{"formula": "fergusonite YNbO4", "sg": "C2/c", "case": "-1.5% biaxial strain in the (010) plane", "xc": "HSE06", "calculated lowest direct band-gap energy E_dir [eV]": 5.478, "ΔE vs. the undeformed cell [meV per atom]": 6.639, "mean in-plane stress σ∥ (positive = tensile) [GPa]": -5.637, "experimental value": "unstrained YNbO4 (C2/c): band gap = 4.1 eV (powder, absorption edge and luminescence excitation)"}
{"formula": "KYIn2Cl6", "sg": "R3", "xc": "r2SCAN", "ΔHf [eV per atom]": -1.89}
{"formula": "B4P3As", "sg": "R3m", "xc": "GW (G0W0@r²SCAN)", "calculated lowest direct band-gap energy E_dir [eV]": 3.585}
{"formula": "BaSc2B2O7", "sg": "Cmcm", "xc": "r²SCAN+rVV10", "remark": "doubtful: it includes the strain energy of another functional's geometry", "ΔHf [eV per atom]": -3.27}
{"formula": "LuAgS2", "sg": "I4_1md", "case": "pressure: 6 GPa", "xc": "SCAN", "remark": "doubtful: the result may have an error that comes from the set-up or the analysis", "average electron effective mass [mₑ]": 0.38}
{"formula": "ordered Mg0.5Hg0.25Zn0.25Te", "sg": "Cm", "xc": "MGGAC", "mh* (harmonic average over directions) [mₑ]": 0.500}
{"formula": "RePd5", "sg": "Cmmm", "case": "biaxially strained by +1.2% in the (001) plane", "xc": "PET-OMat-S (machine-learned potential)", "volume per atom [Å^3/atom]": 15.2}
{"formula": "LiCd2InSe4", "sg": "I-42m", "case": "+3% biaxial strain in the (001) plane", "xc": "PBEsol", "volume per atom [Å^3/atom]": 27.5}
{"formula": "Ti3MnFe2", "sg": "P4/mmm", "xc": "PET-OMat-S (machine-learned potential)", "bulk modulus K [GPa]": 179}
{"formula": "Ag2CuAl2", "sg": "I4/mmm", "xc": "PBEsol", "calculated bandgap [eV]": 0.00}
{"formula": "Nb4Al3", "sg": "P6/mmm", "xc": "HSE06", "electronic density of states near the Fermi level (within about 0.2 eV) [states/eV per atom]": 0.516}
{"formula": "Mn4CoPd15", "sg": "P4/mmm", "xc": "MACE-MPA-0 (machine-learned potential)", "Hill-averaged shear modulus GH [GPa]": 58.28, "Hill-averaged Young's modulus [GPa]": 154.1, "single-crystal elastic constant C11 [GPa]": 188.9, "single-crystal elastic constant C12 [GPa]": 122.5, "single-crystal elastic constant C13 [GPa]": 121.4, "single-crystal elastic constant C33 [GPa]": 187.8}
{"formula": "CoPd2IrGe8", "sg": "C2", "case": "pressure: 6 GPa", "xc": "LDA", "electronic density of states near the Fermi level (within about 0.4 eV) [states/eV per atom]": 0.288}
{"formula": "ordered Zr0.5Ti1.5Pd2InSb", "sg": "C2", "xc": "PET-OMat-S (machine-learned potential)", "Hill-averaged shear modulus GH [GPa]": 49.41, "Hill-averaged Young's modulus [GPa]": 129.7, "Hill-averaged Poisson ratio": 0.313, "polycrystalline longitudinal sound velocity [km s⁻¹]": 4.858, "transverse elastic wave velocity in the polycrystal [km s⁻¹]": 2.536, "Debye temperature derived from elastic moduli [K]": 309.1}
{"formula": "MnFe5Co2", "sg": "I4/mmm", "xc": "LDA", "electronic density of states near the Fermi level (within about 0.2 eV) [states/eV per atom]": 1.025, "spin polarization around the Fermi energy [%]": 32.18, "highest spin magnetic moment among all atomic sites [μ_B]": 2.355}
{"formula": "AgCo4Ni3", "sg": "P3m1", "case": "-2.25% biaxial strain in the (0001) plane", "xc": "PBEsol", "cell parameter a [Å]": 2.464, "lattice constant c [Å]": 16.58, "D_calc [g/cm³]": 9.897, "average distance from each atom to its closest neighbor [Å]": 2.439, "min. Ag–1NN distance [Å]": 2.464, "d_max from Ag to its first coordination shell [Å]": 2.740}
{"formula": "CoPtNi2", "sg": "I-4m2", "xc": "TM", "electronic density of states near the Fermi level (within about 0.2 eV) [states/eV per atom]": 1.122, "average Fermi velocity [10⁵ m/s]": 2.730, "spin polarization around the Fermi energy [%]": -69.14, "highest spin magnetic moment among all atomic sites [μ_B]": 1.851}
{"formula": "Y3GaO6", "sg": "Cmc2_1", "case": "biaxially strained by -1% in the (001) plane", "xc": "HSE06", "cell parameter a [Å]": 8.742, "length of lattice vector b [Å]": 10.97, "lattice constant c [Å]": 5.423, "D_calc [g/cm³]": 5.521, "average distance from each atom to its closest neighbor [Å]": 2.023, "min. Y–1NN distance [Å]": 2.182, "experimental value": "Y3GaO6 (Cmc21): a = 8.843, b = 11.098, c = 5.398 Å (powder, 295 K, X-ray diffraction, on the paper's own axes)"}
{"formula": "CdCu2O3", "sg": "Cmmm", "xc": "HISS", "calculated bandgap [eV]": 0.00}
{"formula": "B7N2P5", "sg": "I-4m2", "xc": "SG4", "remark": "doubtful: the gap is so narrow that the bands may be inverted", "mh* (harmonic average over directions) [mₑ]": 0.298}
{"formula": "KAg3CdC6N6", "sg": "P312", "case": "+1.5% biaxial strain in the (0001) plane", "xc": "MS1", "average electron effective mass [mₑ]": 0.63}
{"formula": "LiGaCl3Br", "sg": "P1", "xc": "PBEsol+D3(BJ)", "remark": "doubtful", "mh* (harmonic average over directions) [mₑ]": 3.256}
{"formula": "potassium peroxide (KO)", "sg": "Cmce", "case": "+1.5% [100] uniaxial strain, lateral dimensions fixed", "xc": "HSE06", "calculated lowest direct band-gap energy E_dir [eV]": 4.052, "mh* (harmonic average over directions) [mₑ]": 4.056, "ΔE vs. the undeformed cell [meV per atom]": 0.664, "uniaxial stress (+ tensile, − compressive) [GPa]": 1.022}
{"formula": "rhombohedral Se", "sg": "R-3", "xc": "DD-r²SCANH", "calculated bandgap [eV]": 2.30, "experimental value": "band gap = 1.9 eV (rhombohedral (Se6 rings))"}